LDA gives hexagonal TaRuCo (P6_3/mmc, No. 194) a lowest zone-center optical phonon frequency (negative if imaginary) of 93.09 1/cm. SevenNet-l3i5 (machine-learned potential) predicts that cubic ScAgCd2 (Fm-3m, No. 225) (ε_biax = +0.8% in the (111) plane) has a lowest zone-center optical phonon frequency (negative if imaginary) of 82.57 1/cm. PBEsol gives CdAsO2Cl (P21/m) (remark: doubtful: two programs disagree under PBEsol) a lowest zone-center optical phonon frequency (negative if imaginary) of -144.5 1/cm. PBEsol predicts that tetragonal WO3 (P4/ncc, No. 130) has a lowest zone-center optical phonon frequency (negative if imaginary) of -136.6 1/cm. PBEsol gives zircon-type HfSiO4 (ε_biax = +2% in the (100) plane) a lowest zone-center optical phonon frequency (negative if imaginary) of 139.2 1/cm, an average lattice thermal conductivity at 300 K of 13.58 W/m·K, a lattice thermal conductivity perpendicular to the c axis at 300 K of 13.36 W/m·K, a κph ∥ c at 300 K of 14.02 W/m·K and a κl,avg (300 K, no isotope scattering) of 13.66 W/m·K. In experiments on unstrained HfSiO4 (I41/amd), the thermal conductivity is 13.3 W/(m K) (polycrystal, 97.6% dense, 303 K, laser flash and hot disk) and the thermal conductivity is 11 W/(m K) (polycrystal, 295 K). HSE06 predicts that Ti2RhPtGa2 (P-6m2) (+2.4% biaxial strain in the (0001) plane, other dimensions held) has a lowest zone-center optical phonon frequency (negative if imaginary) of 60.59 1/cm. vdW-DF gives CrIr3 (Pm-3m) (+3% uniaxial strain along [111]) a lowest zone-center optical phonon frequency (negative if imaginary) of 86.82 1/cm. PBEsol predicts that tetragonal NiCu4 (I4/m, No. 87) ((001) plane strained biaxially by +2.4%, remaining dimensions unchanged) has a lowest zone-center optical phonon frequency (negative if imaginary) of 154.2 1/cm.